Al$_2$CrGa (I4/mmm, tetragonal), Ti-on-Cr substitution, 1-in-8 replacement | r²SCAN | a 3.788 angstrom | cell length c 8.219 angstrom | average distance from the dopant site to its 12 nearest neighbors 2.776 angstrom | volumetric strain based on volume per atom 0.780 %
GeNi$_3$PtSi$_3$ (R3, rhombohedral) | r²SCAN | a 6.493 angstrom | cell length c 8.163 angstrom
In5Al3P3As5 (Pm) | r²SCAN | a 7.175 angstrom | lattice constant b 4.136 angstrom | cell length c 13.60 angstrom
Ga$_4$PdSc (P2$_1$/m, monoclinic), Pb-on-Ga substitution (10-fold site), 1-in-16 replacement | r²SCAN | a 4.260 angstrom | lattice constant b 6.648 angstrom | cell length c 7.609 angstrom | average distance from the dopant site to its 10 nearest neighbors 3.101 angstrom | volumetric strain based on volume per atom 2.998 %
GePdPt$_2$ (Fmmm, orthorhombic), Sn-on-Ge substitution, 1-in-8 replacement | r²SCAN | a 7.726 angstrom | lattice constant b 7.838 angstrom | cell length c 8.070 angstrom | average distance from the dopant site to its 12 nearest neighbors 2.842 angstrom | volumetric strain based on volume per atom 1.156 %
C$_5$MoSi$_3$W (R3m, rhombohedral) | r²SCAN | a 3.098 angstrom | cell length c 41.02 angstrom
F$_5$N$_2$Sb (Immm, orthorhombic), As-on-N substitution, 1-in-8 replacement | HSE06+D3 | a 4.048 angstrom | lattice constant b 8.094 angstrom | cell length c 8.968 angstrom | ⟨d$_{NN}$⟩ at the dopant site 1.598 angstrom | volumetric strain based on volume per atom 4.999 %
zinc orthosilicate-II, As-on-Si substitution, 1-in-6 replacement | r²SCAN | a 7.059 angstrom | cell length c 6.494 angstrom | average distance from the dopant site to its 4 nearest neighbors 1.748 angstrom | volumetric strain based on volume per atom 2.151 %
gamma-germanium(II) selenide, Sn-on-Ge substitution (site 1 of 2), 1-in-16 replacement | r2SCAN+rVV10 | a 3.770 angstrom | cell length c 15.64 angstrom | average distance from the dopant site to its 3 nearest neighbors 2.680 angstrom | volumetric strain based on volume per atom 1.370 %
YScGe2 (Pmc21) | r²SCAN | a 3.849 angstrom | lattice constant b 5.618 angstrom | cell length c 7.754 angstrom
Ag$_4$Cu$_3$ (I4/mmm, tetragonal) | r²SCAN | a 2.858 angstrom | cell length c 25.42 angstrom | ρ 9.954 g/cm3 | average distance from each atom to its closest neighbor 2.643 angstrom | minimum atomic pair distance r$_{min}$ 2.464 angstrom
AlCo$_3$NbNi$_3$ (Amm2, orthorhombic) | r²SCAN | a 4.149 angstrom | lattice constant b 4.990 angstrom | cell length c 8.992 angstrom
Pd$_7$Sc$_3$ (P-1, triclinic), Co-on-Pd substitution (site 4 of 4), 1-in-21 replacement | GGA-PBEsol | a 4.000 angstrom | lattice constant b 5.550 angstrom | cell length c 7.496 angstrom | average distance from the dopant site to its 12 nearest neighbors 2.755 angstrom | volumetric strain based on volume per atom -0.723 %
Co$_2$NiPd (I-4m2, tetragonal) | r²SCAN | a 3.705 angstrom | cell length c 6.937 angstrom | ρ 9.868 g/cm3 | average distance from each atom to its closest neighbor 2.538 angstrom | minimum atomic pair distance r$_{min}$ 2.538 angstrom
K$_2$Se$_5$ (dipotassium pentaselenide) (C2/m, monoclinic) | r²SCAN | a 10.53 angstrom | lattice constant b 8.328 angstrom | cell length c 5.168 angstrom
La2Si2O7 (P1), P substituting for O (site 1 of 14), 1 in 28 | HSE | a 6.738 angstrom | lattice constant b 7.140 angstrom | cell length c 7.115 angstrom | ⟨d$_{NN}$⟩ at the dopant site 2.140 angstrom | volumetric strain based on volume per atom 2.947 %
BaIrF$_6$ (barium hexafluoroiridate(IV)) (R-3m, rhombohedral), La-on-Ba substitution, 1-in-8 replacement | r²SCAN | a 7.428 angstrom | cell length c 7.245 angstrom | average distance from the dopant site to its 12 nearest neighbors 2.634 angstrom | volumetric strain based on volume per atom -1.850 %
ordered Sn$_{0.125}$Ge$_{0.125}$Si$_{0.75}$ (Pmm2, orthorhombic) | r²SCAN | a 3.957 angstrom | lattice constant b 3.961 angstrom | cell length c 11.25 angstrom
AgMnPt$_2$ (P2/m, monoclinic) | r²SCAN | a 2.824 angstrom | lattice constant b 2.825 angstrom | cell length c 7.744 angstrom
Ca$_2$LiNSe (P4/mmm, tetragonal) | GGA-PBEsol | a 4.757 angstrom | cell length c 3.980 angstrom
Ge$_5$SnTe$_6$ (Pm, monoclinic), Sb-on-Ge substitution (site 3 of 3), 1-in-10 replacement | r²SCAN | a 4.456 angstrom | lattice constant b 12.75 angstrom | cell length c 6.222 angstrom | average distance from the dopant site to its 6 nearest neighbors 3.171 angstrom | volumetric strain based on volume per atom 0.940 %
Ca4Zn2Al (R-3m), Hg substituting for Al, 1 in 4 | r²SCAN | a 5.189 angstrom | cell length c 25.37 angstrom | average distance from the dopant site to its 14 nearest neighbors 3.382 angstrom | volumetric strain based on volume per atom 0.474 %
zincblende indium monophosphide (F-43m, cubic) | r²SCAN | a 5.905 angstrom | ρ 4.704 g/cm3 | average distance from each atom to its closest neighbor 2.557 angstrom | average distance d$_{avg}$ from P to the 4 nearest atoms 2.557 angstrom; vs measured: a = 5.869 Å (zincblende, table headed low temperature), density 4.79 g/cm³ (cubic)
AlB$_2$ (aluminium diboride), (11-20) thin film, roughly 8 angstroms thick | GGA-PBEsol | a 3.253 angstrom | lattice constant b 5.195 angstrom | average distance from each atom to its closest neighbor 1.906 angstrom | geometric thickness (center to center of the outermost atoms) 6.399 angstrom
stannite-type copper zinc tin sulphide, Rh-on-Zn substitution, 1-in-4 replacement | r²SCAN (remark: doubtful: the run may have ended in a false, metastable or unconverged electronic or spin state) | a 5.463 angstrom | cell length c 10.62 angstrom | average distance from the dopant site to its 4 nearest neighbors 2.283 angstrom | volumetric strain based on volume per atom 0.013 %
Ge$_2$Ru$_2$Yb (I4/mmm, tetragonal) | r²SCAN | a 4.232 angstrom | cell length c 9.885 angstrom; vs measured: a = 4.21, c = 9.757 Å (tetragonal ThCr2Si2 type, 300 K, X-ray powder diffraction)
ordered Mg$_{0.125}$Zn$_{0.875}$O (C2/m, monoclinic), Ni-on-Zn substitution (site 1 of 4), 1-in-21 replacement | r²SCAN | a 9.979 angstrom | lattice constant b 3.011 angstrom | cell length c 10.42 angstrom | average distance from the dopant site to its 6 nearest neighbors 2.110 angstrom | volumetric strain based on volume per atom -0.285 %
Bi$_2$GaSbTe$_6$, As-on-Te substitution (site 5 of 6) in a sheet, 1-in-12 replacement | r²SCAN | a 4.122 angstrom | lattice constant b 7.487 angstrom | geometric thickness (center to center of the outermost atoms) 8.035 angstrom | average distance from the dopant site to its 3 nearest neighbors 2.781 angstrom | ΔA$_{atom}$/A$_{atom}$ -2.685 %
CdZn3STe3 (Pm) | r²SCAN | a 7.002 angstrom | lattice constant b 4.286 angstrom | cell length c 7.383 angstrom
SrMg2PtGa (I4mm) | r²SCAN | a 4.412 angstrom | cell length c 11.79 angstrom | ρ 5.801 g/cm3 | average distance from each atom to its closest neighbor 2.749 angstrom | minimum atomic pair distance r$_{min}$ 2.493 angstrom
La$_2$MnPt$_9$ (P4/mmm, tetragonal) | GGA-PBEsol | a 4.094 angstrom | cell length c 12.13 angstrom
CoMo$_5$Ta$_6$ (Immm, orthorhombic) | r²SCAN | a 4.511 angstrom | lattice constant b 6.373 angstrom | cell length c 13.55 angstrom